With r²SCAN, we obtain for Sr2RuTaO6 (space group P4/mmm) (+1.6% biaxial strain in the (001) plane) a net spin moment of 0.1 μB per atom.

Calculations on Fe2Co3Cu3 (space group P-4m2) with EAM (force field) (remark: without LO-TO splitting) yield an ω_max(Γ) of 293 cm-1.

With PBE, we obtain for ZrNbO2 (space group P-6) a theoretical band gap of 0.0 eV.

Calculations on InGaAlSb3 (space group P1) (56% unlike-species pairs, P1 ordering) with PBEsol yield a formation energy per atom of -0.1 eV atom⁻¹.

Calculations on ZnSO4 (space group F-43m) with PBE yield a cell length a of 7.863 angstrom, a density of 2.205 g/cc and an average nearest-neighbor distance of 1.550 angstrom. In the lab, ZnSO4 (orthorhombic, Pnma) shows a density of 3.8 g/cm³ (298 K).

With PBEsol, we obtain for In5Ga3 (space group Pmmm) (+4.5% shear, axes [001] and [010]) an average nearest-neighbor distance of 3.061 angstrom, a shortest Ga–neighbor distance in the first coordination shell of 3.031 angstrom and a first-shell Ga bond distance (max.) of 3.462 angstrom.

With PBE, we obtain for La3Ni2Ga2 (space group Pbcm) a V/N of 23 Å3/atom.

With GLLB-SC, we obtain for PbCdTe2 (space group R3m) a m_e* of 0.23 m_0.

Calculations on cubic BaSnO3 (space group Pm-3m) with PBE yield a V/N of 15 Å3/atom. When BaSnO3 (Pm-3m) is measured, the volume is 13.87 Å³/atom (diffraction).

With MACE-MPA-0 (machine-learned potential), we obtain for Sr2FeH6 (space group Fm-3m) a V/N of 11 Å3/atom.

Calculations on Li2VNbO6 (space group Amm2) (lattice fixed to that of Li2TaNbO6) with PBEsol (remark: doubtful) yield a reciprocal of the direction-averaged inverse hole effective mass of 3.334 m_0.

Calculations on AlNbCSi (space group R3m) with SevenNet-l3i5 (machine-learned potential) (remark: doubtful: it relaxed to a cell whose proportions differ from the given one's by over 8%; without LO-TO splitting) yield an ω_max(Γ) of 596 cm-1.

Calculations on Mn3Co2NiSi6 (space group Cmmm) with MACE-MPA-0 (machine-learned potential) yield a lowest optical phonon frequency at Γ (imaginary shown as negative) of -87.00 cm-1.

Calculations on KCu2NbSe4 (space group Ama2) (biaxially strained by -2.4% in the (001) plane) with PW91 (remark: doubtful) yield a reciprocal of the direction-averaged inverse hole effective mass of 0.997 m_0.

Calculations on BeZn3Te4 (space group P3m1) (+1.8% shear, axes [1-100] and [0001]) with PET-OMat-S (machine-learned potential) yield a lowest optical phonon frequency at Γ (imaginary shown as negative) of 34.13 cm-1.

Calculations on CdSiCS (space group P3m1) (-1.5% uniaxial deformation along [0001]) with GW (G0W0@PBEsol) yield a theoretical band gap of 1.7 eV.